| Compound | Symmetry | System | Theory | Remark | Result | measured |
|---|---|---|---|---|---|---|
| trigonal ordered Sb2Se0.75Te0.25 | P3m1 | ε_biax = -1.2% in the (0001) plane | PBE | - | energy relative to the unstrained cell 1.682 meV/atom; mean in-plane stress, positive in tension -0.794 GPa | - |
| monoclinic ordered Ge0.5Si0.5O2 | P2 | ε = -1.5% along [001], all other strain components zero | PBEsol | - | energy relative to the unstrained cell 0.583 meV/atom; uniaxial stress, positive in tension -0.985 GPa | - |
| Cu | Fm-3m | - | PET-OMat-S (machine-learned potential) | - | volume 11.8 Å³ per atom | volume = 11.81 Å³/atom (diffraction) |
| cubic Ti2AlN4 | Fd-3m | P = 9 GPa | PBEsol | doubtful | density of states within about 0.4 eV of the Fermi level 0.406 states/eV per atom | - |
| tetragonal Ca2ZrVO6 | P4/mmm | - | PET-OMat-S (machine-learned potential) | - | volume 12.9 Å³ per atom | - |
| orthorhombic RuPtPdNi | Pmmm | - | PBE | doubtful: it includes the strain energy of another functional's geometry | formation energy 0.16 eV per atom | - |
| α-Ta2C | - | ε_biax = -1% in the (0001) plane | PBEsol | without LO-TO splitting | highest zone-center phonon frequency 681 cm⁻¹ | - |
| cubic Cs2NiF6 | Fm-3m | - | CHGNet 0.3.0 (machine-learned potential) | - | longitudinal speed of sound in a polycrystal 2.282 km/s; transverse speed of sound in a polycrystal 0.922 km/s; elastic Debye temperature 113.5 K | - |